## C5H8N10 [P2_1, no. 4]
r2SCAN+rVV10 results
stiffness matrix element C11: 17.3 GPa
stiffness matrix element C12: 11.6 GPa
stiffness matrix element C13: 11.9 GPa
stiffness matrix element C22: 25.4 GPa
stiffness matrix element C23: 19.5 GPa
stiffness matrix element C33: 25.8 GPa

## α-trilithium hexahydroaluminate
DFT-r2SCAN results
first-order pressure coefficient of the electronic gap: 13.0 meV/GPa
calculated V(dE_g/dV): -0.48 eV
calculated dE_g^dir/d ln V: -0.89 eV
inverse volume compressibility: 36.8 GPa
observed: bulk modulus 32 GPa (powder, synchrotron X-ray diffraction in a diamond anvil cell)